| Compound | Symmetry | Case | Functional | Remark | Result | experimental value |
|---|---|---|---|---|---|---|
| Ag2In2Se3S | Pc | - | MS1 | doubtful: it includes the strain energy of another functional's geometry | energy of mixing from AgInS2 and AgInSe2 in the Pna21 structure 1.339 meV/atom | - |
| B1 uranium monoarsenide | - | (001) surface, 8.5 Å slab | r2SCAN | - | work function 3.56 eV | - |
| tetragonal ScSr2O3F | #129 | (100) surface, 6.0 Å slab | r2SCAN | - | calculated band gap 2.92 eV | bulk ScSr2O3F (K2MgF4-type layered perovskite, I4/mmm): band gap 5.38 eV (powder, diffuse reflectance spectroscopy) |
| rhombohedral Zn6MgTe7 | #160 | neutral vacant zinc site (Va_Zn) (site 6 of 6), supercell of 42 atoms | HSE06 | - | calculated gap between filled and empty levels 0.000 eV | - |
| orthorhombic Ni5B3 | #69 | platinum dopant on a nickel site (Pt_Ni) (4-fold site), site fraction 1/20 | BEEF-vdW | - | density of states within about 0.4 eV of the Fermi level 0.513 states/eV per atom | - |
| orthorhombic Sn3Rh4Ca2Sb | #21 | gallium dopant on a tin site (Ga_Sn) (4-fold site), site fraction 1/9 | HSE06 | - | density of states within about 0.4 eV of the Fermi level 0.376 states/eV per atom | - |
| tetragonal Ga2PdPtLa | #129 | (100) surface, 4.3 Å slab | r2SCAN+SOC | doubtful: it includes the strain energy of another functional's geometry | surface energy 1.19 J/m2 | - |
| rhombohedral Ni2Fe2Mn | #166 | - | BEEF-vdW | - | density of states within about 0.2 eV of the Fermi level 1.023 states/eV per atom; spin polarisation near the Fermi level -62.96 %; largest spin moment on one atom 3.127 μB | - |
| Zr3AuC | Cmcm | (110) surface, 12.9 Å film | r2SCAN | - | work function 3.11 eV | - |
| Ba2TbNbO6 | I4/m | (100) surface, 5.9 Å film | PBEsol | - | mean distance to the nearest neighbour 2.069 Å; distance between the film's outermost nuclei 4.956 Å; shortest distance between two atoms 1.827 Å | - |
| rhombohedral Mo2Ti2C3 | #166 | nitrogen dopant on a carbon site (N_C) (next to 6 Ti), site fraction 1/12 | mBEEF | doubtful: it includes the strain energy of another functional's geometry | substitution energy -2.17 eV | - |
| Nb4GeC2Sb | P-6m2 | (11-20) surface, 4.9 Å film | HSE06 | - | density of states within about 0.2 eV of the Fermi level 0.388 states/eV per atom | - |
| orthorhombic dicalcium stannate | #74 | - | TPSSh | - | calculated widest gap near the Fermi level 3.315 eV; calculated gap between filled and empty levels 3.315 eV | Ca2SnO4 (Pbam): band gap 5.05 eV |
| trigonal ordered Mg0.25Cd0.75Se0.5Te0.5 | #156 | neutral tellurium self-interstitial (Te_i), supercell size: 48 atoms, reference: pure elements | LDA | doubtful: it includes the strain energy of another functional's geometry | formation energy 0.93 eV | - |
| tetragonal MoCu2Se4 | #111 | freestanding sheet, 1 ML | HSE06 | - | electron affinity 4.16 eV | - |
| tetragonal magnesium indium selenide | #121 | sulfur dopant on a selenium site (S_Se), with 3.12% sulfur | HSE06 | - | lattice constant a 5.814 Å; lattice constant c 11.93 Å; mean distance from the doped site to its 3 nearest neighbours 2.484 Å; change in volume per atom -0.335 % | - |
| HfSn4S2Se8 | P3m1 | - | rVV10 | - | formation energy -0.53 eV/atom | - |
| tetragonal InFeSc2 | #123 | (110) surface, 4.5 Å slab | PET-OMat-S (machine-learned potential) | - | surface energy 1.13 J/m2 | - |
| orthorhombic CuCaBaN | #63 | - | PET-OMat-S (machine-learned potential) | - | bulk modulus 40 GPa | - |
| tetragonal Ni4Co4Mn | #139 | (100) surface, 14.8 Å slab | PBEsol | - | mean distance to the nearest neighbour 2.397 Å; distance between the film's outermost nuclei 13.43 Å; shortest distance between two atoms 2.309 Å | - |
| tetragonal HfTiCN | #99 | zirconium dopant on a titanium site (Zr_Ti) (next to 5 C and 1 N), site fraction 1/12 | PBEsol+DMFT | - | largest lasting moment of a d shell in the paramagnet 0.140 μB; largest instantaneous moment of a d shell 1.496 μB | - |
| Sr3PtAl2InSn2 | Amm2 | - | LDA | - | density of states within about 0.4 eV of the Fermi level 0.463 states/eV per atom | - |
| tetragonal ordered RhNiAs0.5P0.5 | #99 | iridium dopant on a rhodium site (Ir_Rh) (next to 1 P), site fraction 1/8 | PET-MAD-S 1.6 (machine-learned potential) | - | substitution energy 1.01 eV | - |
| VPd | P4/mmm | (110) surface, 5.6 Å film | PBEsol | - | surface energy 2.51 J/m2 | - |